[GFN1-xTB (tight binding)] zinc-blende InP [F-43m]: compression modulus = 68 GPa [experimental value: bulk modulus = 71.1 GPa]
[PBE+D3(BJ)] In3P2Sb [Imm2]: compression modulus = 55 GPa
[PET-OMAD-S (machine-learned potential)] β-lithium aluminide: compression modulus = 47 GPa
[DFT (PBEsol)] fcc iridium [Fm-3m]: compression modulus = 391 GPa [experimental value: bulk modulus = 355 GPa]
[DFT (PBEsol)] Ba2TiRuO6 [Fm-3m]: compression modulus = 185 GPa
[DFT (PBE)] Ga4P2AsSb [R3m]: compression modulus = 61 GPa
[DFT (PBE)] NiAs-type AlAs [P63/mmc]: compression modulus = 83 GPa [experimental value: bulk modulus = 73 GPa (NiAs type, high-pressure phase, extrapolated to zero pressure, EDXD)]
[MACE-MPA-0 (machine-learned potential)] NiCo2B [Pnma]: compression modulus = 232 GPa
[PET-OMat-S (machine-learned potential)] MnFe3 [P2/m]: compression modulus = 172 GPa
[GFN1-xTB (tight binding)] CSi9 [I-4]: compression modulus = 104 GPa
[DFT (PBEsol)] zinc-blende magnesium selenide: compression modulus = 47 GPa [experimental value: MgSe (Fm-3m): bulk modulus = 62.8 GPa (powder, energy-dispersive X-ray diffraction under pressure)]
[DFT (LDA)] Na3Bi [Fm-3m]: compression modulus = 23 GPa
[EAM (force field)] FePtNi6 [Cmcm]: compression modulus = 190 GPa
[WC] CaF2 (calcium difluoride) [Fm-3m]: compression modulus = 86 GPa [experimental value: bulk modulus = 86.4 GPa (fluorite)]
[DFT (PBEsol)] half-Heusler ZrNiSn [F-43m]: compression modulus = 135 GPa
[MACE-MPA-0 (machine-learned potential)] BaSrGe2O6 [P4/mmm]: compression modulus = 158 GPa